| formula | symmetry | case | theory | result | expt. |
|---|---|---|---|---|---|
| Tm2O2Te | I4/mmm | - | DFT-r2SCAN | elastic shear modulus 46 GPa; E 120 GPa | - |
| wurtzite CdS | P63mc | (10-10) surface | r²SCAN+rVV10 | semi-local DFT electron affinity (EA) 4.74 eV; ionization potential (semilocal DFT) 6.35 eV | CdS (P63mc): electron affinity = 4.8 eV (single crystal, photoemission), ionisation energy = 7.21 eV |
| VCuTl2Se4 | C2 | - | r²SCAN+rVV10 | bulk elastic modulus 28 GPa | - |
| Al2Si2O7 | Pnma | - | DFT-r2SCAN | ρ_calc 2.39 g/cm³; energy relative to competing phases 76 meV per atom; atomization energy per atom 6.39 eV atom⁻¹ | Al2Si2O7 (metakaolinite): density = 2.6 g/cm³ (298 K) |